DFT results

Stillinger-Weber (force field) predicts that ordered Hg0.5Cd0.5Se0.5Te0.5 (space group P3m1, No. 156) has a volume per atom of 30.8 Å³/atom. HSE06 hybrid DFT gives SrCaIrPtSn4 (space group Amm2) (-0.5% biaxial strain in the (001) plane) a volume per atom of 23.3 Å³/atom. r2SCAN+rVV10 gives manganese dichloride (MnCl2) (space group Cmc21, No. 36) a volume per atom of 22.5 Å³/atom. Experimentally, unstrained Mg3BN3 (P63/mmc) has a volume of 12.46 Å³/atom (diffraction). SOGGA11 gives Mg3BN3 (space group P4/mmm) (+0.75% biaxial strain in the (100) plane) a volume per atom of 10.8 Å³/atom. Experimentally, unstrained Ge (P43212) has a volume of 20.45 Å³/atom (diffraction). Tersoff (force field) gives germanium (Ge) (space group P43212, No. 96) (+1.5% isotropic strain within the (100) plane) a volume per atom of 22.2 Å³/atom. PET-MAD-S 1.6 (machine-learned potential) predicts that Ca4SnTe5 (space group I4/mmm, No. 139) (at p = 3 GPa) has a volume per atom of 30.5 Å³/atom. mBEEF predicts that Ni3Pd2Cu (space group P-3m1, No. 164) (at p = 3 GPa) has a volume per atom of 12.3 Å³/atom. r2SCAN meta-GGA predicts that CuGe2As3 (space group Cc) (at 2 GPa) has a volume per atom of 21.4 Å³/atom. OFR2 predicts that Sc2Ni3 (space group Cmce, No. 64) has a volume per atom of 14.8 Å³/atom. In the lab, unstrained HfN (Fm-3m) shows a volume of 11.53 Å³/atom (diffraction). DFT (PBEsol) gives hafnium mononitride (HfN) (space group P-62m, No. 189) (-1.5% isotropic strain within the (0001) plane) a volume per atom of 12.2 Å³/atom. DFT (PBEsol) predicts that Hf3Ir2PdGaAl2 (space group Amm2) has a volume per atom of 16.8 Å³/atom. Measurements on InS (Pnnm) at ambient pressure find a volume of 23.29 Å³/atom (diffraction). MACE-MPA-0 (machine-learned potential) gives InS (space group F-43m) (at 1.5 GPa) a volume per atom of 29.4 Å³/atom. DFT (PBEsol) predicts that Ba6AlSbP (space group P-6, No. 174) has a volume per atom of 37.8 Å³/atom. r2SCAN meta-GGA predicts that Ir3Si (space group I4/mcm) (+1.5% biaxial strain in the (001) plane) has a volume per atom of 14.0 Å³/atom. DFT (PBEsol) gives WCo4Rh4 (space group Cm, No. 8) a volume per atom of 12.4 Å³/atom. r2SCAN meta-GGA gives Mg3Cd3Se2Te4 (space group P3m1, No. 156) a volume per atom of 31.9 Å³/atom. In the lab, unstrained C5H4N2O2 (P21/m) shows a volume of 10.17 Å³/atom (293 K, diffraction). HSE06+D3 gives C5H4N2O2 (space group P21/m, No. 11) (-1% [010] uniaxial strain) a volume per atom of 9.7 Å³/atom. In experiments on CF5NS2 (P-1) at ambient pressure, the volume is 15.72 Å³/atom (diffraction). PET-OMAD-S+D3(BJ) (machine-learned potential) gives CF5NS2 (space group P-1, No. 2) (at p = 4.5 GPa) a volume per atom of 11.8 Å³/atom. DFT (PBEsol) gives Hf2AlO (space group P63/mmc, No. 194) a volume per atom of 15.2 Å³/atom. EAM (force field) gives Cu2PtAl3 (space group P4/mmm, No. 123) (remark: doubtful: it relaxed to a cell whose proportions differ from the given one's by over 8%) a volume per atom of 14.8 Å³/atom. rSCAN predicts that YSc3In2N6 (space group Amm2, No. 38) (-3.6% isotropic strain within the (001) plane) has a volume per atom of 12.0 Å³/atom. PET-MAD-S 1.6 (machine-learned potential) gives Ag2CuAl5 (space group Cmmm, No. 65) (-0.75% isotropic strain within the (010) plane) a volume per atom of 15.4 Å³/atom. DFT (PBEsol) predicts that ordered MoPdGe0.5Si0.5 (space group Pmc21, No. 26) has a volume per atom of 14.4 Å³/atom. MACE-MPA-0 (machine-learned potential) gives LuMn2Sn2 (space group I4/mmm) (-4.5% biaxial strain in the (100) plane) (remark: not the ground state) a volume per atom of 19.8 Å³/atom. SevenNet-l3i5 (machine-learned potential) predicts that NdNi4Sn (space group Cmmm) has a volume per atom of 15.9 Å³/atom. DFT (PBEsol) gives Sn3PbSe2Te2 (space group Fmm2, No. 42) a volume per atom of 29.8 Å³/atom. r2SCAN meta-GGA predicts that CaCu2O3 (space group Pmmn) (+1.5% uniaxial strain along [100]) has a volume per atom of 12.2 Å³/atom. r2SCAN meta-GGA gives TiNi2Al (space group Fm-3m, No. 225) (+0.8% isotropic strain within the (001) plane) a volume per atom of 12.6 Å³/atom. DFT (PBEsol) predicts that In2CuMnS4 (space group Pmm2) has a volume per atom of 21.9 Å³/atom. DFT (PBEsol) predicts that Lu2Co2O3Se2 (space group I4/mmm, No. 139) (remark: not the ground state) has a volume per atom of 14.4 Å³/atom. PET-OMat-S (machine-learned potential) predicts that MgTi2TaO6 (space group R3, No. 146) has a volume per atom of 10.9 Å³/atom. PET-OMat-S (machine-learned potential) predicts that In3GaPAs3 (space group R3m) (at 4 GPa) has a volume per atom of 25.7 Å³/atom.